Calculated properties

According to rev-vdW-DF2, N-Nb2O5 (C2/m) has an average volume per atom of 14.2 A^3/atom. As measured, Nb2O5 (C2/c) has a volume of 11.91 Å³/atom (diffraction).
At the r²SCAN level, FeCoAl2 (Fm-3m, #225) (non-spin-polarized) shows an average volume per atom of 11.4 A^3/atom.
According to r²SCAN+U, GaCrO3 (C2/c, #15) has an average volume per atom of 10.5 A^3/atom.
At the r²SCAN+rVV10 level, Sr2MnGeO6 (Fm-3m, #225) shows an average volume per atom of 10.9 A^3/atom.
According to r²SCAN+rVV10, RbVN2 (C2/c) has an average volume per atom of 18.0 A^3/atom.
According to r²SCAN+rVV10, Na4BeC12H4(BH4) (P3m1, #156) has an average volume per atom of 9.7 A^3/atom.
According to r²SCAN, potassium aluminum tungstate (P-3m1, #164) has an average volume per atom of 15.7 A^3/atom.
At the r²SCAN level, LiBTeO5 (Cc, #9) shows an average volume per atom of 9.7 A^3/atom.
At the r²SCAN level, Hf10AuC8S3 (C2/m) shows an average volume per atom of 14.6 A^3/atom.
At the r²SCAN+rVV10 level, Y5Ge4Se14 (P1, #1) shows an average volume per atom of 24.3 A^3/atom.
According to r²SCAN, Cu7Si2 (Cmcm, #63) has an average volume per atom of 11.6 A^3/atom.
At the r²SCAN level, Zn9Mn9N17 (P3m1, #156) shows an average volume per atom of 10.1 A^3/atom.
At the r²SCAN+rVV10 level, Rb2MgSnSe2S2 (P-421m) shows an average volume per atom of 28.0 A^3/atom.
At the r²SCAN level, KNaTlAlF6 (F-43m, #216) shows an average volume per atom of 13.8 A^3/atom.
At the r²SCAN level, Cu2ZnSiTe2Se2 (C2, #5) shows an average volume per atom of 23.8 A^3/atom.
According to r²SCAN, ordered BeTe0.25Se0.75 (I-42m, #121) has an average volume per atom of 18.5 A^3/atom.